[SCAN] HfO₅W (space group #5) (remark: doubtful): orientationally averaged effective hole mass (harmonic average) = 3.249 m0
[PBE] cubic CaZrO3 (space group Pm-3m): effective mass of electrons = 0.53 m0
[PBE] HfS₄Sn, free-standing 2D crystal: EA = 6.25 eV
[PBE+D3(BJ)] H2O (space group P42nm): theoretical E_g = 5.40 eV [measured: H2O (ice, P63/mmc): optical gap = 7.4 eV (ultraviolet absorption edge)]
[LAK] HT-clinoenstatite MgO₃Si (remark: doubtful: it includes the strain energy of another functional's geometry): energy relative to the Ibam phase = -48.70 meV per atom
[SevenNet-l3i5 (machine-learned potential)] SiGe5N8 (space group R-3m): E_f = -0.14 eV atom⁻¹
[TPSS] WPI (space group P-6m2): density of states N(E) averaged over approximately E_F ± 0.2 eV = 0.572 states/eV per atom
[PBEsol] S₃W (space group #130), 3 GPa: theoretical E_g = 0.29 eV
[SCAN] FePd₃ (space group #47): magnetic moment = 1.04 μB/atom [measured: FePd3 (Pm-3m): saturation moment per atom = 1.09 μB (experimental moment per formula unit)]
[LDA] MgSnO2 (space group P4mm) (remark: doubtful: it includes the strain energy of another functional's geometry): E_f = -1.99 eV atom⁻¹
[HSE06@PBE] AlInN₂ (space group #156): theoretical E_g = 2.08 eV [measured: Al0.5In0.5N (alloy, wurtzite, P63mc): optical gap = 2.56 eV (film, sputtered on sapphire, degenerate n-type 10^20-10^21 cm-3, Burstein-Moss shifted)]
[PBEsol] Bi₃Hg (space group #139): mean Fermi velocity ⟨v_F⟩ = 9.949 10⁵ m/s
[SevenNet-l3i5 (machine-learned potential)] fluorite-type H₂Sc: min. optical phonon freq. at Γ (imag. as negative) = 1272 1/cm
[LDA] Bi₂MnSe₄, free-standing 2D crystal: E_vac − E_VBM = 5.27 eV
[PBE0] O₆Sr₂TiZr (space group #87), (110)-plane biaxial strain: +3%: theoretical E_g = 4.80 eV
[r²SCAN] Co4HfZrSi4 (space group P4/mmm), +3.6% uniaxial strain along [110], other dimensions held: mean distance to the closest neighbouring atom = 2.367 angstrom, minimum first-shell coordination distance d_min of Hf = 2.872 angstrom, longest Hf–neighbour distance in the first coordination sphere = 3.031 angstrom
[PBEsol] CsCl-type ErZn, +2% uniaxial deformation along [110]: magnetic moment = 1.19 μB/atom
[HSE06@PBE] Si₅Sn (space group #119): theoretical minimum direct band gap = 0.852 eV
[PET-OMat-S (machine-learned potential)] PtSbSc (space group #216), lattice fixed to that of ScNiSb (remark: without LO-TO splitting): top zone-centre optical mode = 282 1/cm
[PBEsol] B₂Os₂Th (space group #70), (010)-plane biaxial strain: +0.5%: density of states N(E) averaged over approximately E_F ± 0.2 eV = 0.308 states/eV per atom, energy difference ΔE with respect to the unstrained lattice = 0.911 meV per atom, mean in-plane normal stress in the tension-positive convention = 1.960 GPa
[r²SCAN] Cl₉K₃Sb₂ (space group #150): orientationally averaged effective hole mass (harmonic average) = 0.755 m0
[PET-OMat-S (machine-learned potential)] CoIr (space group #6): compression modulus = 210 GPa
[PBE] In₇Ni₄Sb (space group #160), (0001)-plane biaxial strain: +2.4%: density of states N(E) averaged over approximately E_F ± 0.4 eV = 0.478 states/eV per atom, energy difference ΔE with respect to the unstrained lattice = 7.454 meV per atom, mean in-plane normal stress in the tension-positive convention = 2.610 GPa
[MEAM (force field)] hcp Rh, +2.4% [112̄0] uniaxial strain, lateral dimensions fixed: min. optical phonon freq. at Γ (imag. as negative) = 169.5 1/cm
[RPBE] BaHf₂O₆Sr (space group #123), +2% uniaxial deformation along [110]: energy difference ΔE with respect to the unstrained lattice = 3.880 meV per atom, uniaxial stress σ (positive in tension) = 4.437 GPa
[GW (G0W0@PBE)] In₂O₇Si₂ (space group #12): theoretical E_g = 5.00 eV
[PBE] Cs₂O₃SSc₂ (space group #166), lattice fixed to that of Cs₂Al₂SO₃: theoretical E_g = 3.96 eV
[PET-OMAD-S (machine-learned potential)] AlN₄Sc₃ (space group #6): V/N = 12.4 Å³ per atom
[WC] ZnPbCl6 (space group R-3) (remark: doubtful): orientationally averaged effective hole mass (harmonic average) = 0.920 m0
[PBEsol] CoMgO₄Sn₂ (space group #6): magnetic moment = 0.00 μB/atom
[r2SCAN+rVV10] Mo₃Te₈W (space group #44), (010)-plane biaxial strain: +2%, cell clamped out of plane: effective mass of electrons = 0.71 m0
[WC] Ba2ZrSnO6 (space group P4/mmm) (remark: doubtful): orientationally averaged effective hole mass (harmonic average) = 1.152 m0